Calculated properties

| crystal | symmetry | case | theory | remark | calculated E_gap [eV] | experimental value |
|---|---|---|---|---|---|---|
| K2CdCl4(100) surface | C2/m | 22.9 Å slab | HISS | - | 5.67 | - |
| CsLi2BiBr6(11-20) surface | R-3 | 3.5 Å slab | HISS | - | 2.25 | - |
| W6Mo(110) surface | C2/m | 8.7 Å slab | LDA+SOC | - | 0.00 | - |
| BaLaNi2As2(11-20) surface | P-3m1 | 6.2 Å slab | vdW-DF-C09 | - | 0.00 | - |
| VGa2Al8 | P-1 | (001) surface, 20.8 Å film | LDA | - | 0.00 | - |
| CsBiSTe | R3m | - | sX-LDA | - | 1.53 | - |
| LaN2(010) surface | C2/c | 4.1 Å slab | PBEsol | - | 0.00 | - |
| Ni2PtF8 | C2/m | (110) surface, 10.8 Å film | HISS | not the ground state | 5.38 | - |
| Au8Sn(001) surface | I4/mmm | 8.2 Å slab | HSE12 | - | 0.00 | - |
| RhPd2In6(10-10) surface | P-3m1 | 7.8 Å slab | r2SCAN | - | 0.00 | - |
| ZrPt6Zn5(010) surface | Cmmm | 12.0 Å slab | vdW-DF2 | - | 0.00 | - |
| In2TeS4 | I4/m | - | PBEsol | - | 1.39 | - |
| InAl3N2P2(11-20) surface | P3m1 | 7.0 Å slab | HSEsol | - | 1.63 | - |
| La2PdO2 | I4/mmm | - | HSEsol | - | 0.38 | - |
| FrCdI3(001) surface | C2/m | 18.2 Å slab | HSE06 | - | 4.02 | - |
| CaMgF4 | - | (001) thin film, ca. 8 Å thick, in the ordered crystal's own setting | HSE06 | - | 7.99 | - |
| Li2Cd2In2Te5Se | P1 | - | HSE06 | - | 1.88 | - |
| Nb2Si | I4/mcm | (100) surface, 9.2 Å film | HSE06 | - | 0.00 | - |
| TiVGe | I4/mmm | - | v2-sregTM | - | 0.00 | - |
| TaPd5Al4(101) surface | P4/mmm | 11.6 Å slab | HSE06 | - | 0.00 | - |
| AgIn5Sb(100) surface | I4mm | 8.2 Å slab | PBEsol | - | 0.00 | - |
| TaNb2Co9 | - | (0001) thin film, thickness: approx. 12 Å, indexing: ordered cell, substitution: Al for outermost Co | r2SCAN | - | 0.00 | - |
| LaYIrGa | - | (010) thin film, thickness: approx. 10 Å, indexing: ordered cell, substitution: In for outermost Ga | HSE06 | - | 0.00 | - |
| ThCuAsO(100) surface | P4/nmm | 3.9 Å slab | HSE06 | - | 0.42 | - |
| orthorhombic FeS2(100) surface | - | 4.4 Å slab | rSCAN | - | 0.00 | - |
| SiP | R-3m | ultrathin sheet, 2L | HISS | - | 2.16 | bulk SiP (Cmc21): band gap = 1.71 eV |
| SnSc2Te4 | F222 | - | HSE06 | - | 0.82 | - |
| ZrTaRu(100) surface | I4mm | 11.1 Å slab | LDA | - | 0.00 | - |
| BaLaPd2P2 | P-3m1 | - | HSE06 | - | 0.00 | - |
| KO | Cmce | - | r2SCAN+D3(BJ)-ATM | - | 3.01 | - |
| ZrRuPdGa | I-4m2 | - | HSE06 | - | 0.00 | - |
| CaYIr(110) surface | F-43m | 7.1 Å slab | HSE06 | doubtful: the gap is so narrow that the bands may be crossed or inverted | 0.07 | - |